Simulation summary

When unstrained YSi2 (P6/mmm) is measured, the volume is 17.53 Å³/atom (diffraction).
Task: estimate the HSE06 result for YSi2 [P6/mmm] (+2% uniaxial strain along [0001]).
Answer: volume 19.0 Å³ per atom

Task: estimate the HSE06 result for VNi3 [P63/mmc].
Answer: bulk modulus 238 GPa

Task: estimate the PBEsol result for Ti4Al3 [P6/mmm, no. 191].
Answer: bulk modulus 122 GPa

Task: estimate the PBEsol result for MgLi2SnS4 [P-42m, no. 111] (remark: without LO-TO splitting).
Answer: highest zone-center phonon frequency 397 cm⁻¹

Q: What does rev-vdW-DF2 give for FeMgSe [P-3m1, no. 164]?
A: The net magnetic moment is 0.73 μB per atom.

Task: estimate the HSE06 result for Ti3GaN2 [P63/mmc, no. 194].
Answer: density of states within about 0.4 eV of the Fermi level 0.383 states/eV per atom

Task: estimate the r2SCAN result for MnRu4Pb3 [I4/mmm, no. 139] ((001)-plane biaxial strain: +0.8%).
Answer: net magnetic moment 0.00 μB per atom

Q: What does HSE06@PBE give for YAuO2 [P63/mmc]?
A: The computed band gap is 3.41 eV.

Task: estimate the r2SCAN result for Sr2Fe2OSe2F2 [I4/mmm] (spins alternating (101) planes).
Answer: volume 17.3 Å³ per atom

Q: What does r2SCAN give for Hg4ZnSeTe4 [R3m]?
A: The computed band gap is 0.00 eV.

Q: What does r²SCAN+D3(BJ) give for C20H16Cl4Cu4As4 [P-1, no. 2]?
A: The computed band gap is 1.62 eV.

Task: estimate the r2SCAN result for Ag2HgSiSe4 [I-42m, no. 121].
Answer: lattice constant a 5.869 Å, lattice constant c 12.02 Å, density 6.099 g/cm³ and mean distance to the nearest neighbour 2.433 Å

Q: What does PBEsol give for MgZn2O3 [I-4m2] (+2% biaxial strain in the (110) plane) (remark: without LO-TO splitting)?
A: The highest zone-center phonon frequency is 580 cm⁻¹.

Q: What does LDA (VWN) give for Cu2InGaS4 [I-42m, no. 121]?
A: The computed band gap is 0.15 eV.

Q: What does LAK give for V6MoFe [Pm-3, no. 200] (remark: doubtful: it includes the strain energy of another functional's geometry)?
A: The energy relative to the P4/mmm structure is 78.13 meV/atom.

Task: estimate the PBEsol result for FeNiSe2 [Pnnm].
Answer: net magnetic moment 0.45 μB per atom